Calculated properties

crystal & symmetry & case & functional & result & experiment \\
\hline
ordered Ga$_{0.8}$Al$_{0.2}$Sb & Cm, no. 8 & -1.6% equibiaxial strain in (11-20) & r²SCAN & longest distance from Ga to its first shell of neighbours 2.651 Å; strain normal to the (11-20) plane 0.944 % & - \\
Au2InSb & P21/m & P21/m order with 40% unlike pairs & PET-OMat-S (machine-learned potential) & volume 22.6 Å³/atom & - \\
Te & R-3 & at 1 GPa & r²SCAN & volume 34.5 Å³/atom & Te (P3121) at ambient pressure: volume = 33.94 Å³/atom (diffraction) \\
NiAg$_2$Cu$_2$Ir$_2$ & P1, no. 1 & P1 site ordering, fraction of unlike pairs = 68% & GGA-PBEsol & formation energy 0.32 eV/atom & - \\
Ag$_2$HgSiSeTe$_3$ & Cm, no. 8 & - & revPBE0 & calculated smallest direct gap 1.461 eV & - \\
Al$_3$B$_2$As$_5$ & I-4m2, no. 119 & - & HSE & lattice constant a 3.715 Å; lattice constant c 27.32 Å; density 4.203 g/cm³; mean distance to the nearest neighbour 2.285 Å & - \\
PbGeSi$_3$ & C2/m, no. 12 & - & r²SCAN & density 5.057 g/cm³; mean distance to the nearest neighbour 2.417 Å; lattice constant a 13.38 Å; lattice constant b 4.075 Å; lattice constant c 9.996 Å; β of the conventional cell 118.7 ° & - \\
Y$_2$Al$_3$Si$_2$ & C2/m, no. 12 & - & PET-OMat-S (machine-learned potential) & bulk modulus 82 GPa & - \\